First-principles data

[r2SCAN meta-GGA] CoNi8Cu6 in P-3m1 (remark: the magnetic order is undecided): magnetic moment = 0.51 μB per atom
[r2SCAN meta-GGA] Rh3Zn2O8 in No. 166: shear modulus = 51 GPa, Young's modulus = 138 GPa
[HSE06 with spin-orbit coupling] ordered Na1.5Li1.5Sb in No. 115: excess of the least direct gap over the band gap by HSE06 with spin-orbit coupling = 0.05 eV, narrowing of HSE06's band gap by spin-orbit coupling = 0.21 eV
[r2SCAN meta-GGA] LiLuO2 in I41/amd: density = 7.51 g/cm³, energy above competing phases = 7 meV/atom, cohesive energy = 6.07 eV/atom
[r2SCAN meta-GGA] ordered Sc2In0.5Ga0.5 in No. 187: shear modulus = 42 GPa, Young's modulus = 106 GPa
[r2SCAN meta-GGA] WSeS in Pnnm: formation energy = -0.76 eV per atom
[r2SCAN meta-GGA] NaSr2SO9SeH in No. 152: mean surface energy of the equilibrium shape = 0.37 J/m², share of the equilibrium shape on its main form of face = 41 %, flatness of the equilibrium shape = 1, elongation of the equilibrium shape = 1.64, sphericity of the equilibrium shape = 0.89, formation energy of a 5 nm particle = -1.914 eV per atom
[PBEsol, at the ground state's structure] BeMgYPN4 in No. 82: estimated depth of Ce³⁺'s 5d level below the conduction band = 0.74 eV
[r2SCAN meta-GGA] Ba4Sr5B6N12 in P-43m: density = 4.24 g/cm³, energy above competing phases = 18 meV/atom, cohesive energy = 5.38 eV/atom
[r2SCAN meta-GGA] CuIn3P2S2 in P-4m2, (001) surface (remark: may be polar): surface energy = 0.93 J/m²
[r2SCAN meta-GGA] AlGaRu in No. 107, (103) facet: surface energy = 1.90 J/m²
[r2SCAN meta-GGA] Al31CeN32 in No. 215: volume = 10.7 Å³ per atom
[DFT (PBEsol)] Ni2AcAs2 in No. 62: calculated band gap = 0.00 eV
[r2SCAN+rVV10] W5Hf3Se10Cl6F6 in No. 38, (320) facet (remark: perhaps lowered by a distortion): surface energy = 0.46 J/m²
[r2SCAN meta-GGA] FeZr3Sb3 in No. 36, (021) facet: surface energy = 1.22 J/m²
[r2SCAN meta-GGA] CuLuSrS3 in No. 63, neutral S monovacancy: change of the net moment by a vacancy = 0.00 μB
[r2SCAN meta-GGA] Pt2IrW in No. 119, (111) facet: surface energy = 2.55 J/m²
[r2SCAN+rVV10] MgYLiTe3 in No. 182: density = 5.02 g/cm³, energy above competing phases = 37 meV/atom, cohesive energy = 3.88 eV/atom
[r2SCAN meta-GGA] Ba4Te3 in No. 166: density = 4.47 g/cm³, energy above competing phases = 38 meV/atom, cohesive energy = 3.92 eV/atom, states at Fermi level = 0.25 per eV per atom
[r2SCAN meta-GGA] GaIr in No. 198: formation energy = -0.42 eV per atom; vs observed: GaIr (Pm-3m): formation enthalpy -86.6 kJ/mol (give or take 0.019, by direct synthesis calorimetry)
[r2SCAN meta-GGA] GaSc6N6 in No. 129: magnetic moment = 0.00 μB per atom
[r2SCAN meta-GGA] NaRhS2 in P-3m1, (0001) surface (remark: may be polar): surface energy = 1.26 J/m²
[HSE06+D3] Cd7PbCl12F6 in No. 149: formation energy = -1.49 eV per atom
[r2SCAN meta-GGA] Mg4As2Te in No. 166: bulk modulus = 43 GPa
[HSE06 hybrid DFT] HfIn2Br6 in No. 225: calculated band gap = 3.91 eV
[r2SCAN meta-GGA] TaSc2N3 in No. 62, (203) facet: surface energy = 1.53 J/m²
[r2SCAN+rVV10] Ga2S3 in P21: volume = 24.4 Å³ per atom; vs observed: Ga2S3 (Cc): volume 21.34 Å³/atom (294 K, diffraction)
[HSE06+D3] Re8CuTe8Se8Cl31 in No. 1: magnetic moment = 0.00 μB per atom
[r2SCAN+D4] Li4Ge(C6H4O2N)(C6H4O3N)3·4H2O in No. 1 (remark: the magnetic order is undecided): largest atomic moment = 0.22 μB, magnetisation = 0.03 T
[r2SCAN meta-GGA] Sr2ZnGe2O7 in P-421m: magnetic moment = 0.00 μB per atom
[r2SCAN meta-GGA] AlCu2 in No. 63: formation energy = -0.23 eV per atom; vs observed: AlCu2 (phase not stated): formation enthalpy -16.5 kcal/mol (298 K)
[r2SCAN meta-GGA] FeSi in Pm-3m: bulk modulus = 273 GPa; vs observed: bulk modulus 225 GPa (powder, experimental equation of state to 67 GPa)